LiNi2Ga3 (space group Immm, no. 71) by r²SCAN => volume 12 Å³/atom
CaRh2B2 (space group Fddd), element: Rh by r2SCAN, with a core hole => mean Rh 3d5/2 binding energy with a core hole 307.97 eV, range of the Rh 3d5/2 binding energies over the sites 0.00 eV
α-Ta2C (space group P-3m1) by linear response in PBEsol => electron-phonon coupling λ 0.18
sodium cyanate (NaOCN) (space group R3m, no. 160) by r²SCAN => calculated least direct gap 5.17 eV
cadmium iodate (Cd(IO3)2) (space group P21, no. 4) by r²SCAN (remark: without LO-TO splitting) => top optical phonon 823 cm-1; vs experiment: Cd(IO3)2 (P212121): highest zone-centre phonon 813 cm⁻¹ (powder, 35 K, infrared absorbance)
rhombohedral Ba2BiSbO6 by a calculation of effective masses (r2SCAN on HSE06's structure, without spin-orbit coupling) => hole mass in the lightest direction 0.81 mₑ, hole mass in the heaviest direction 0.83 mₑ, holes' distance to the next band at their edge 1.18 eV, least vertical distance from the electrons' band to the next, near its edge, in r2SCAN 2.23 eV, holes' least distance to the next band, among the states near their edge 1.09 eV
BaSrNCl (space group R3m) by r2SCAN+rVV10 => volume 25 Å³/atom
half-Heusler ScPdSb by r2SCAN, of the electrons alone => refractive index 4.023, birefringence 0.000
TbSc4S5 (space group R-3m, no. 166) by r²SCAN => energy of formation -2.1 eV/atom
CaGeO2(OH)2 (space group Fdd2, no. 43) by r2SCAN, static, by perturbation theory => powder-averaged static d 0.38 pm/V, largest static d for like polarisations 0.55 pm/V
tetragonal potassium borohydride by r²SCAN => net moment 0.0 μB/atom
RbCuZnI6 (space group P2, no. 3) by r2SCAN+rVV10 => calculated Kane energy of the transition across the least direct gap 2.62 eV
(BrCl)2(BrF3) (space group P1, no. 1) by r2SCAN+rVV10 => energy of formation -0.5 eV/atom
inverse perovskite Sc3InC by r²SCAN => plasmonic quality −ε1/ε2 at 633 nm 0.00, reflectance at 633 nm 42 %, contrast of the reflectance between polarisations at 633 nm 0 points
CuI7 (space group P1, no. 1) by r2SCAN+rVV10, at 0 K, by one route => spontaneous polarisation 23.0 μC/cm²
Li2HfTeO6 (space group R3, no. 146) by r²SCAN => net moment 0.0 μB/atom
BaAc2Te4 (space group I-42d, no. 122) by HSE => calculated least direct gap 2.21 eV, calculated band gap with spin-orbit coupling 1.86 eV
LiCaFeAs2 (space group Cmc21, no. 36) by r2SCAN, averaged at 300 K => mean hole mass 0.79 mₑ
LiThH4 (space group P4/mmm, no. 123) by r²SCAN => net moment 0.0 μB/atom
Ta2NSe2 (space group P-3m1, no. 164) by r²SCAN => root-mean-square Fermi velocity 5.80 10⁵ m/s, mean plasma frequency within the layers in r2SCAN 4.74 eV
Ti3O4F2 (space group P4/mmm, no. 123) by r2SCAN+rVV10 => density 4.32 g/cm³, cohesive energy 6.50 eV/atom, states at Fermi level 0.307 per eV per atom
TlLaO2 (space group Fd-3m, no. 227) by r²SCAN => density 8.18 g/cm³, energy above competing phases 131 meV/atom, cohesive energy 5.34 eV/atom
Ca2HgO3 (space group R-3m), temperature: 300 by Boltzmann equation in PET-MAD (on a structure that the potential relaxed and DFT didn't) => free path beyond which half of the heat is carried at 300 K by the Boltzmann equation in a learned potential 32.1 nm
YNi2 (space group I4/mmm) by GGA-PBE => volume 17 Å³/atom; vs experiment: YNi2 (Fd-3m): volume 15.36 Å³/atom (diffraction)
MgHg2 (space group Fddd, no. 70) by r²SCAN => calculated band gap 0.0 eV; vs experiment: MgHg2 (tI6 (MoSi2), I4/mmm): band gap 0 eV (a metal, no gap)
MgTiCl6 (space group R-3, no. 148) by r2SCAN+rVV10 => net moment 0.0 μB/atom
Ti4C3N (space group Pm-3m, no. 221) by r²SCAN => resistivity at 300 K of a square wire 8 nm wide in r2SCAN 25.6 μΩ cm
Cu2ZnSnS4 (space group I-42m) by r²SCAN => density 4.60 g/cm³, energy above competing phases 5 meV/atom, cohesive energy 3.61 eV/atom; vs experiment: density 4.54 g/cm³ (kesterite, powder, measured density, not X-ray, direct density measurement)
Hg3Sb2O2F8 (space group P-1) by r2SCAN+rVV10 with independent particles and HSE06's gap, where absorption reaches 1 per μm => photon energy at which absorption reaches 1 per μm 1.85 eV
Cs2CaSnCl6 (space group Fm-3m, no. 225) by HSE => calculated least direct gap 4.46 eV
PdAlO2 (space group R-3m) by r²SCAN => width of the clear window above the lowest plasmon 0.32 eV, width of the hyperbolic range of photon energy 1.05 eV, chroma C* 6, lightness L* 61, redness a* 6, yellowness b* -1
MgPd2Sn2 (space group P-3m1, no. 164) by phonons alone in PBEsol, at 300 K => mean free path of electrons at 300 K 18.9 nm